formula & space group & functional & remark & result & experimental value \\
\hline
tetragonal SrSnHf2O6 & #123 & MACE-MPA-0 (machine-learned potential) & - & elastic modulus C44 48.74 GPa; Poisson's ratio (Hill) 0.305; longitudinal sound velocity vl (polycrystalline) 5.885 km/s; polycrystalline transverse sound velocity 3.118 km/s; elastic Debye temperature θD 428.5 K & - \\
rhombohedral CoNiTi2O6 & #146 & rigid-ion Morse (force field) & - & elastic modulus C44 53.93 GPa & - \\
tetragonal TiTaCo3Al3 & #115 & EAM (force field) & - & elastic modulus C44 74.47 GPa; Poisson's ratio (Hill) 0.379; longitudinal sound velocity vl (polycrystalline) 5.307 km/s; polycrystalline transverse sound velocity 2.344 km/s; elastic Debye temperature θD 322.5 K & - \\
hexagonal SnSi2C3 & #186 & PET-OMat-S (machine-learned potential) & - & elastic modulus C44 108.5 GPa; Poisson's ratio (Hill) 0.201; HV (empirical estimate) 19.09 GPa; longitudinal sound velocity vl (polycrystalline) 8.464 km/s; polycrystalline transverse sound velocity 5.181 km/s; elastic Debye temperature θD 735.9 K & - \\
trigonal NbWCrN3 & #156 & MACE-MPA-0 (machine-learned potential) & not the ground state & elastic modulus C44 98.87 GPa; Poisson's ratio (Hill) 0.316; longitudinal sound velocity vl (polycrystalline) 7.148 km/s; polycrystalline transverse sound velocity 3.711 km/s; elastic Debye temperature θD 576.2 K & - \\
hexagonal Eu2AgCuAs2 & #187 & MACE-MPA-0 (machine-learned potential) & - & elastic modulus C44 27.39 GPa; Poisson's ratio (Hill) 0.278; longitudinal sound velocity vl (polycrystalline) 3.542 km/s; polycrystalline transverse sound velocity 1.963 km/s; elastic Debye temperature θD 228.7 K & - \\
Ag3Hg & Pm-3m & r2SCAN+rVV10 & - & elastic modulus C44 39.90 GPa; Poisson's ratio (Hill) 0.382; longitudinal sound velocity vl (polycrystalline) 3.382 km/s; polycrystalline transverse sound velocity 1.480 km/s; elastic Debye temperature θD 189.7 K & - \\
hexagonal TaB2 & #194 & PBEsol & - & elastic modulus C44 263.2 GPa; Poisson's ratio (Hill) 0.178; longitudinal sound velocity vl (polycrystalline) 7.310 km/s; polycrystalline transverse sound velocity 4.576 km/s; elastic Debye temperature θD 705.3 K & TaB2 (P6/mmm): Debye temperature = 545 K \\
trigonal ZrWN2 & #164 & PET-OMat-S (machine-learned potential) & - & elastic modulus C44 231.2 GPa; Poisson's ratio (Hill) 0.226; longitudinal sound velocity vl (polycrystalline) 6.984 km/s; polycrystalline transverse sound velocity 4.155 km/s; elastic Debye temperature θD 612.4 K & - \\
L12 NbRh3 & - & PBE & - & elastic modulus C44 183.2 GPa; Poisson's ratio (Hill) 0.252; longitudinal sound velocity vl (polycrystalline) 6.369 km/s; polycrystalline transverse sound velocity 3.668 km/s; elastic Debye temperature θD 492.6 K & - \\
wurtzite InAs & - & optB88-vdW & doubtful & elastic modulus C44 18.69 GPa; Poisson's ratio (Hill) 0.301; HV (empirical estimate) 3.343 GPa; longitudinal sound velocity vl (polycrystalline) 3.844 km/s; polycrystalline transverse sound velocity 2.053 km/s; elastic Debye temperature θD 219.8 K & InAs (F-43m): Poisson's ratio = 0.28 (polycrystal), longitudinal speed of sound = 4.35 km/s, transverse speed of sound = 2.35 km/s; InAs (zinc blende, F-43m): Debye temperature = 247 K; InAs (zincblende, F-43m): Knoop hardness = 374 kgf/mm² (25 g load) \\
fcc Ir & - & LAK & - & elastic modulus C44 248.6 GPa & C44 = 270 GPa (0 K) \\